DFT results

K$_3$Be$_2$ZnSb$_3$ (#187)
functional: r2SCAN
calculated band gap: 0.68 eV

In$_4$SiO$_4$ (#88)
functional: G0W0 with spin-orbit coupling
calculated band gap: 0.97 eV

NbSe$_2$Cl$_2$ (#12)
functional: HSE06
calculated band gap: 1.51 eV

KCuO (I4/mmm)
functional: HSE06
calculated band gap: 2.84 eV

Sr$_2$ZnTeO$_6$ (#12)
functional: HSE06
calculated band gap: 3.46 eV
observed: band gap 4.14 eV (powder, 298 K, diffuse reflectance)

YScCl$_3$ (#12)
functional: evGW0
calculated band gap: 1.30 eV

Tl2Cu2HfTe4 (C2/m)
functional: HSE06
calculated band gap: 0.38 eV

Cs$_2$TlIrBr$_6$ (#225)
functional: r2SCAN
calculated band gap: 1.76 eV

K$_3$CuAu$_2$As$_2$ (#12)
functional: an optimally tuned hybrid with spin-orbit coupling
calculated band gap: 1.44 eV

CuScCl$_4$ (#88)
functional: HSE06
calculated band gap: 2.58 eV

BaUO2F4 (I-4)
functional: HSE06
calculated band gap: 4.97 eV

Cs$_2$LiGaF$_6$ (#160)
functional: HSE06
calculated band gap: 8.28 eV

Ra2LuTaO6 (Fm-3m)
functional: HSE06
calculated band gap: 5.16 eV

ferroelectric LiNbO3 (R3c)
functional: DD-r2SCANH with spin-orbit coupling
calculated band gap: 5.66 eV
observed: band gap 4.2 eV (trigonal, single crystal)

CaYBC$_2$ (#11)
functional: r2SCAN
calculated band gap: 0.16 eV

orthorhombic CsReO$_4$
functional: DD-r2SCANH with spin-orbit coupling
calculated band gap: 8.18 eV

BiGaO$_3$ (#161)
functional: an optimally tuned hybrid with spin-orbit coupling
calculated band gap: 4.32 eV

ZnAl2S4 (Fd-3m)
functional: HSE06
calculated band gap: 3.47 eV
observed: band gap 3.5 eV (single crystal, 300 K, optical absorption edge)

GaSnO(BO$_3$) (#1)
functional: HSE06
calculated band gap: 3.78 eV

perovskite KMgF$_3$ (#221)
functional: HSE06
calculated band gap: 9.43 eV

MgZn$_3$Ti$_2$O$_8$ (#9)
functional: HSE06
calculated band gap: 3.50 eV

AgMgInBr6 (R3)
functional: HSE06
calculated band gap: 3.15 eV

Ca$_5$(BO$_3$)$_3$F (#8)
functional: HSE06
calculated band gap: 6.04 eV

Bi$_2$S$_2$IBr (#26)
functional: HSE06
calculated band gap: 2.51 eV